Calculated properties

## tetragonal ScCoC (P42/mmc), ferromagnetic
PBEsol results
V/N: 13 Å3/atom

## monoclinic C2Br6Zn (P21/c), at p = 2 GPa
LDA results
V/N: 24 Å3/atom

## orthorhombic I (Cmce)
PET-OMAD-S+D3(BJ) (machine-learned potential) results
remark: doubtful: it relaxed to a cell whose proportions differ from the given one's by over 8%
V/N: 35 Å3/atom
expt.: volume 42.63 Å³/atom (diffraction)

## δ-VPO5, under uniaxial strain of +1% in the [001] direction
PBEsol results
V/N: 13 Å3/atom
expt.: unstrained VPO5 (Pnma): volume 11.87 Å³/atom (diffraction)

## monoclinic Na2YSbTe4 (P2/m)
r2SCAN results
V/N: 32 Å3/atom

## CoSe2 (C2/m), at 9 GPa
PBEsol results
V/N: 15 Å3/atom
expt.: CoSe2 (Pa-3) at ambient pressure: volume 16.76 Å³/atom (diffraction)

## monoclinic Cd2HgBeTe4 (Cm)
HSE06 results
V/N: 32 Å3/atom

## tetragonal Ca2NiAu3Ga4 (P-4m2), under biaxial strain of +1.2% in the (100) plane
r2SCAN+rVV10 results
V/N: 19 Å3/atom

## monoclinic Ca4Sn2S3O5 (Pm), under biaxial strain of +1% in the (001) plane
PBEsol results
V/N: 17 Å3/atom

## Y3Fe3Sn (Cmcm)
r2SCAN results
remark: doubtful
V/N: 22 Å3/atom

## tetragonal LuAsO4 (I41/amd)
r2SCAN results
V/N: 13 Å3/atom
expt.: volume 12.53 Å³/atom (diffraction)

## monoclinic C4Te6 (P21/c), at p = 2 GPa
r2SCAN+D3(BJ) results
V/N: 24 Å3/atom

## TiCo2Ge (P42/mmc)
PET-OMat-S (machine-learned potential) results
V/N: 13 Å3/atom

## triclinic C28H15N5 (P-1), at p = 2 GPa
r2SCAN+D3(BJ) results
remark: doubtful: the cell isn't fully relaxed
V/N: 9 Å3/atom
expt.: C28H15N5 (P-1) at ambient pressure: volume 10.91 Å³/atom (293 K, diffraction)

## cubic ZrTe (Fm-3m)
PBEsol results
V/N: 24 Å3/atom
expt.: ZrTe (P-6m2): volume 23.68 Å³/atom (diffraction)

## tetragonal Sc3Rh2Pt (P4/mmm)
HISS results
remark: doubtful: the k-mesh, or the interpolation on it, may be too coarse
V/N: 17 Å3/atom